Calculated properties

Q: What does DFT (LDA) give for wurtzite SiGe (P63mc) (+3.6% biaxial strain in the (0001) plane) (remark: without LO-TO splitting)?
A: The top optical phonon is 394 cm⁻¹.
In the lab, Si0.5Ge0.5 (diamond-type random alloy, Fd-3m) shows a highest zone-centre phonon of 490 cm⁻¹ (film, 300 K, Raman scattering).

Task: estimate the DFT-PBEsol result for GeSi5N8 (Pm) (-3.6% biaxial strain in the (100) plane) (remark: without LO-TO splitting).
Answer: top optical phonon 1092 cm⁻¹

Q: What does WC give for wurtzite CdS (P6$_{3}$mc) (remark: without LO-TO splitting)?
A: The top optical phonon is 310 cm⁻¹.
Measurements on CdS (F-43m) find a highest zone-centre phonon of 246 cm⁻¹ (film, 4.1 nm, 100 K, in situ resonant Raman).

Q: What does SevenNet-l3i5 (machine-learned potential) give for C3 Si3 Sn1 Ti1 (P3m1) (remark: without LO-TO splitting)?
A: The top optical phonon is 811 cm⁻¹.

Q: What does PBEsol+D3 give for w-AlN (uniaxial strain ∥ [0001]: +0.8%) (remark: without LO-TO splitting)?
A: The top optical phonon is 723 cm⁻¹.
When AlN (F-43m) is measured, the highest zone-centre phonon is 646 cm⁻¹ (film, infrared spectroscopic ellipsometry).

Task: estimate the DFT-PBEsol result for Sn1 Ti2 Zn1 (Pmmm) (external pressure of 1.5 GPa) (remark: without LO-TO splitting).
Answer: top optical phonon 272 cm⁻¹

Task: estimate the DFT (LDA) result for As1 Ga1 In1 P1 (P3m1) ((0001)-plane biaxial strain: -1.2%) (remark: without LO-TO splitting).
Answer: top optical phonon 332 cm⁻¹

Q: What does PET-OMat-S (machine-learned potential) give for Ce3 Sn1 (Pm$\bar{3}$m) (remark: without LO-TO splitting)?
A: The top optical phonon is 125 cm⁻¹.

Task: estimate the PW91 result for O2 W1 (P4$_{2}$/mnm) (at the lattice parameters of SnO$_{2}$) (remark: without LO-TO splitting).
Answer: top optical phonon 516 cm⁻¹

Q: What does SevenNet-0 (machine-learned potential) give for Cu2AuAg (Pmm2) (remark: without LO-TO splitting)?
A: The top optical phonon is 202 cm⁻¹.

Task: estimate the DFT-PBE result for Hf1 O8 Sn3 (Cmmm) (remark: without LO-TO splitting).
Answer: top optical phonon 729 cm⁻¹

Task: estimate the PET-OMat-S (machine-learned potential) result for Mo1 O4 Te1 (Cmmm) (remark: without LO-TO splitting).
Answer: top optical phonon 615 cm⁻¹